{"formula": "Mo3 S1 Se4 Te1", "sg": "Cm", "xc": "rVV10", "V/N [Å³/atom]": 21.8}
{"formula": "LiAu", "sg": "P4/mmm", "case": "3 + 3 superlattice", "xc": "AM05", "near-Fermi-level density of states (DOS, window half-width ≈ 0.4 eV) [states/eV per atom]": 0.294}
{"formula": "Ir1 Mg1 Sc1 Sn1", "sg": "F-43m", "xc": "PBEsol", "bulk modulus B [GPa]": 129}
{"formula": "Al2 Ga4 N3 P3", "sg": "P3m1", "xc": "HLE16", "calculated band gap [eV]": 0.00}
{"formula": "Al1 Te1", "sg": "Fm-3m", "case": "-1.5% axial strain in the [001] direction", "xc": "r2SCAN", "remark": "without LO-TO splitting", "highest phonon wavenumber at q = 0 (without LO–TO splitting) [cm⁻¹]": 161}
{"formula": "In1 Na1 Te2", "sg": "P-3m1", "xc": "PET-OMat-S (machine-learned potential)", "Hill-averaged shear modulus GH [GPa]": 10.40, "modulus of elasticity (Hill average) [GPa]": 27.71, "elastic stiffness c11 [GPa]": 47.18, "elastic stiffness c12 [GPa]": 24.35, "elastic stiffness c13 [GPa]": 16.01, "elastic stiffness c33 [GPa]": 41.68}
{"formula": "Ni2 Si2 V1", "sg": "I4/mmm", "xc": "N12", "net magnetization [μB per atom]": 0.14}
{"formula": "ZrMoS4", "sg": "Pm", "case": "+3% biaxial strain in the (001) plane", "xc": "rVV10", "near-Fermi-level density of states (DOS, window half-width ≈ 0.2 eV) [states/eV per atom]": 0.732, "E_strained − E_unstrained [meV atom⁻¹]": 21.19, "average in-plane stress (σxx + σyy)/2 (tensile > 0) [GPa]": 5.313}
{"formula": "RbCsZnO2", "sg": "I4mm", "xc": "LDA", "conduction-band effective mass [m0]": 0.49}
{"formula": "NaMgAgF6", "sg": "P312", "case": "on the lattice of NaMgCuF6", "xc": "SCAN", "remark": "doubtful: a missing or small moment may come from starting with too little spin, or none", "near-Fermi-level density of states (DOS, window half-width ≈ 0.2 eV) [states/eV per atom]": 1.104}
{"formula": "LiHgBr3", "sg": "C2/m", "case": "+0.5% biaxial strain in the (001) plane", "xc": "r²SCAN+D3(BJ)", "V/N [Å³/atom]": 29.1}
{"formula": "PbZn2HgS4", "sg": "I-42m", "xc": "PBEsol", "V/N [Å³/atom]": 23.9}
{"formula": "Br6 Ti1 Tl2", "sg": "C2/m", "xc": "PET-MAD-S 1.6 (machine-learned potential)", "V/N [Å³/atom]": 31.1}
{"formula": "In2 S1 Si1 Te2", "sg": "P3m1", "xc": "r2SCAN", "near-Fermi-level density of states (DOS, window half-width ≈ 0.2 eV) [states/eV per atom]": 0.228}
{"formula": "Cu1 K1 S1", "sg": "P-6m2", "xc": "LDA", "bulk modulus B [GPa]": 55}
{"formula": "C1 Hf2 Mo2 N3", "sg": "P4/mmm", "xc": "PBEsol", "E_form [eV per atom]": -0.95}
{"formula": "Au2Ge2BiSb", "sg": "Pm", "case": "-1% uniaxial strain along [001]", "xc": "r²SCAN+SOC", "V/N [Å³/atom]": 22.9}
{"formula": "Cd2 Hg1 Mg2 Te5", "sg": "R3m", "case": "pressure: 3 GPa", "xc": "r2SCAN", "V/N [Å³/atom]": 32.5}
{"formula": "Na1 Rh1 S1 Se1", "sg": "R3m", "xc": "LMBJ", "reciprocal of the direction-averaged inverse hole effective mass [m0]": 1.816}
{"formula": "Nb1 O3 Tl1", "sg": "R3m", "xc": "r2SCAN", "conduction-band effective mass [m0]": 1.14}
{"formula": "KAuP2", "sg": "Cm", "xc": "MACE-MPA-0 (machine-learned potential)", "V/N [Å³/atom]": 27.1}
{"formula": "In2 Mg1 Se4", "sg": "Fd-3m", "xc": "LDA", "V/N [Å³/atom]": 25.6}
{"formula": "Al1 In2 N3", "sg": "I-4m2", "case": "-0.75% (001) biaxial strain", "xc": "M06-HF", "calculated band gap [eV]": 7.84}
{"formula": "Al1 C1 Zr6", "sg": "R-3", "xc": "mBEEF", "near-Fermi-level density of states (DOS, window half-width ≈ 0.2 eV) [states/eV per atom]": 0.967}
{"formula": "YCuBC", "sg": "P4/nmm", "xc": "r²SCAN+SOC", "calculated band gap [eV]": 0.00}
{"formula": "F6 Mo1 V1", "sg": "R-3", "xc": "MACE-MPA-0 (machine-learned potential)", "lowest zone-centre optic mode frequency (negative when imaginary) [cm⁻¹]": 112.0}
{"formula": "CuSnBi", "sg": "F-43m", "xc": "WC", "calculated band gap [eV]": 0.00}
{"formula": "3R beta-CuCNS", "sg": "R3m", "case": "+1% uniaxial strain along [11-20]", "xc": "optPBE-vdW", "V/N [Å³/atom]": 17.8, "measured": "unstrained CuCNS (Pbca): volume 16.53 Å³/atom (diffraction)"}
{"formula": "Al4 As7 Ga4 N1", "sg": "R3m", "xc": "HSE06", "V/N [Å³/atom]": 21.4}
{"formula": "TiSSe", "sg": "P21/m", "xc": "rVV10", "near-Fermi-level density of states (DOS, window half-width ≈ 0.2 eV) [states/eV per atom]": 0.241}
{"formula": "K4CdAs2", "sg": "R-3m", "case": "at 4 GPa", "xc": "optB88-vdW", "calculated minimum vertical band gap [eV]": 1.030}
{"formula": "Fr2WOCl5", "sg": "I4mm", "case": "+1% biaxial strain in the (001) plane", "xc": "r2SCAN", "remark": "doubtful: two programs disagree under PBEsol", "cell length c [angstrom]": 10.68, "shortest bond length from W to its first coordination sphere [angstrom]": 1.703, "maximum distance from W to its first-shell neighbors [angstrom]": 1.703, "strain perpendicular to the (001) plane [%]": -0.924}